DFT results

Mg$_2$GeO$_4$ (C2/m, No. 12); TPSS; conduction-band effective mass 0.31 mₑ
C$_{18}$H$_4$F$_4$N$_4$Te$_4$ (P$\bar{1}$, No. 2); MS1 (remark: doubtful); conduction-band effective mass 2.29 mₑ
SrPb2SnTe3S (Pm), -2% uniaxial strain along [100]; LAK; conduction-band effective mass 0.31 mₑ
MgZn$_5$Se$_2$Te$_4$ (P3m1, No. 156); DFT-PBEsol; conduction-band effective mass 0.10 mₑ
B7NP6 (I-4m2), +3% biaxial strain in the (001) plane; DFT-r2SCAN; conduction-band effective mass 0.34 mₑ
SeS (C2, No. 5); r²SCAN+D3(BJ) (remark: doubtful); conduction-band effective mass 0.70 mₑ
Pb$_2$Te$_3$ (C2/c, No. 15); DFT-HSE06 (remark: doubtful); conduction-band effective mass 0.22 mₑ
Na$_2$PtS$_2$ (Immm, No. 71), [010] axis strained uniaxially by +0.8%; DFT-r2SCAN (remark: doubtful); conduction-band effective mass 0.43 mₑ
PbHfN2 (P4/nmm), on the lattice of BaHfN2; DFT-r2SCAN; conduction-band effective mass 0.27 mₑ
CuBSSe (Cc, No. 9), under an applied pressure of 16 GPa; GLLB-SC; conduction-band effective mass 0.39 mₑ
CO (Pnma, No. 62); r²SCAN+rVV10; conduction-band effective mass 1.32 mₑ
Na2CdGeO4 (I-4); DFT (LDA); conduction-band effective mass 0.35 mₑ
CuAgZnBr$_4$ (P1, No. 1), ordering with P1 symmetry, 67% of pairs unlike; GFN1-xTB (tight binding); conduction-band effective mass 0.69 mₑ
ZrGeO$_4$ (P4/nbm, No. 125), (001) plane strained biaxially by +2%, remaining dimensions unchanged; DFT-r2SCAN (remark: doubtful); conduction-band effective mass 1.80 mₑ
C$_{10}$H$_{24}$P$_2$O$_4$ (C2/m, No. 12), under an applied pressure of 2 GPa; r²SCAN+D4; conduction-band effective mass 2.45 mₑ
InGaSSe (Pmn2$_1$, No. 31); DFT (LDA) (remark: doubtful: it relaxed to a cell whose proportions differ from the given one's by over 8%); conduction-band effective mass 0.20 mₑ
AlInTe3 (R3m); rev-vdW-DF2; conduction-band effective mass 0.27 mₑ
C$_{32}$H$_{30}$O$_8$S$_2$ (P$\bar{1}$, No. 2); DFT (LDA) (remark: doubtful: the k-points may have missed a band edge, or a crossing of bands); conduction-band effective mass 4.10 mₑ
W$_2$MoSe$_6$ (P$\bar{6}$m2, No. 187), under an applied pressure of 2 GPa; r²SCAN+D3(BJ); conduction-band effective mass 0.54 mₑ
Al$_4$CO$_4$ (Cmc2$_1$, No. 36), +1% (001) biaxial strain; DFT-r2SCAN; conduction-band effective mass 0.39 mₑ
Ca$_2$Ta$_2$O$_7$ (Fd$\bar{3}$m, No. 227), [110] axis strained uniaxially by +0.5%; DFT-PBEsol; conduction-band effective mass 0.69 mₑ
AlBNP (C2/m, No. 12), at the lattice parameters of GaBNP; DFT-r2SCAN; conduction-band effective mass 0.47 mₑ
HfAl$_2$F$_8$ (C2/m, No. 12), -2% (010) biaxial strain; DFT-HSE06 (remark: doubtful); conduction-band effective mass 3.73 mₑ
Nb2Ru3Sn2 (R3m); DFT-r2SCAN (remark: doubtful: the gap is so narrow that the bands may be inverted); conduction-band effective mass 0.27 mₑ
CaTiPb$_2$O$_6$ (P4mm, No. 99), (001) plane strained biaxially by +1.5%, remaining dimensions unchanged; GLLB-SC; conduction-band effective mass 0.40 mₑ
Sc$_3$Ga$_2$N$_5$ (I$\bar{4}$m2, No. 119), (001) plane strained biaxially by -3.6%, remaining dimensions unchanged; SCAN+rVV10; conduction-band effective mass 0.84 mₑ
C$_{14}$H$_{12}$Br$_4$ (P$\bar{1}$, No. 2), under an applied pressure of 1 GPa; r²SCAN+D3(BJ)-ATM; conduction-band effective mass 0.94 mₑ
CaLiSeF (P4/nmm); r²SCAN-L; conduction-band effective mass 0.47 mₑ
C5H13N3O3 (P-1), +2% biaxial strain in the (001) plane, other dimensions held; r²SCAN+rVV10 (remark: doubtful: a control may not isolate what it is meant to, or may not be quite as described); conduction-band effective mass 7.11 mₑ
ZnS (P3m1, No. 156); DFT-HSE06; conduction-band effective mass 0.20 mₑ [expt.: ZnS (F-43m): electron mass 0.2 m_e (infrared cyclotron resonance in pulsed fields)]
CI$_3$F$_3$Si (C2/m, No. 12), under an applied pressure of 1.5 GPa; r²SCAN+D3(BJ) (remark: doubtful); conduction-band effective mass 1.05 mₑ
ZrOs$_2$Sn (Fm$\bar{3}$m, No. 225); DFT-PBEsol (remark: doubtful); conduction-band effective mass 0.53 mₑ